Simulation summary

- tetragonal Ti<sub>2</sub>VPtN (P4/mmm, no. 123), under biaxial strain of -1.5% in the (110) plane: vdW-DF-C09 volume per atom 12.6 Å³/atom
- tetragonal RhCo<sub>3</sub>Ni<sub>2</sub>Al<sub>6</sub> (I4/mmm, no. 139): PBEsol volume per atom 11.8 Å³/atom
- trigonal Cd<sub>2</sub>SeTe (P3m1, no. 156): Stillinger-Weber (force field) volume per atom 30.7 Å³/atom
- cubic Ba<sub>6</sub>TiO<sub>8</sub> (Fm-3m, no. 225): SevenNet-l3i5 (machine-learned potential) volume per atom 21.0 Å³/atom
- WRu2Ga (P4/mmm): r2SCAN-L volume per atom 14.3 Å³/atom
- monoclinic HfSTe (P2/m, no. 10): rev-vdW-DF2 volume per atom 26.1 Å³/atom
- Cu2ZnGeTe4 (I-4), at 6 GPa: r2SCAN volume per atom 24.9 Å³/atom
- tetragonal LaRuAuGa<sub>2</sub> (P4/nmm, no. 129): r2SCAN+rVV10 volume per atom 19.8 Å³/atom
- Ta (Fd-3m): rMS-RPBEl volume per atom 18.4 Å³/atom [experiment: Ta (P-421m): volume = 18.41 Å³/atom (diffraction)]
- triclinic C<sub>12</sub>H<sub>4</sub>I<sub>4</sub>O<sub>2</sub>S<sub>4</sub> (P-1, no. 2), under biaxial strain of +0.5% in the (100) plane: optPBE-vdW volume per atom 17.9 Å³/atom [experiment: unstrained C12H4I4O2S4 (P-1): volume = 17.76 Å³/atom (300 K, diffraction)]
- tetragonal Y<sub>2</sub>SiWO<sub>8</sub> (I-4, no. 82): HSE06 volume per atom 11.6 Å³/atom
- tetragonal Pt<sub>5</sub>Ag<sub>4</sub> (I4/mmm, no. 139): r2SCAN volume per atom 16.0 Å³/atom
- rhombohedral Bi<sub>8</sub>Te<sub>3</sub> (R-3m, no. 166), at 2 GPa: PET-OMAD-S (machine-learned potential) volume per atom 32.3 Å³/atom
- RuIr3 (Pm-3m): WC volume per atom 14.0 Å³/atom
- tetragonal Ge<sub>2</sub>SiN<sub>4</sub> (I-42d, no. 122), +1% strain applied along the [001] axis: PBEsol volume per atom 10.7 Å³/atom
- cubic PbHfS<sub>3</sub> (Pm-3m, no. 221): HSE06 volume per atom 23.9 Å³/atom [experiment: PbHfS3 (Pnma): volume = 23.40 Å³/atom (diffraction)]
- beta-brass (CuZn) (Pm-3m): WC volume per atom 12.4 Å³/atom [experiment: volume = 12.77 Å³/atom (diffraction)]
- orthorhombic ZnSiP<sub>2</sub> (Pna2<sub>1</sub>, no. 33), +0.75% strain applied along the [100] axis: PBEsol volume per atom 18.8 Å³/atom
- tetragonal Sc<sub>4</sub>BAs<sub>2</sub> (I4/mmm, no. 139): r2SCAN volume per atom 19.7 Å³/atom
- Z phase (NbCrN): PET-OMat-S (machine-learned potential) volume per atom 11.3 Å³/atom [experiment: volume = 11.36 Å³/atom (diffraction)]
- orthorhombic Zr<sub>2</sub>Co<sub>2</sub>Ni (Immm, no. 71), under biaxial strain of -0.8% in the (001) plane: PBEsol volume per atom 14.5 Å³/atom
- monoclinic MgCd<sub>4</sub>S<sub>3</sub>Se<sub>2</sub> (C2/m, no. 12): r2SCAN volume per atom 20.9 Å³/atom
- triclinic Mg<sub>4</sub>ZnSSe<sub>4</sub> (P1, no. 1): r2SCAN volume per atom 24.7 Å³/atom
- orthorhombic MgSnO<sub>2</sub> (Imma, no. 74): rVV10 volume per atom 17.5 Å³/atom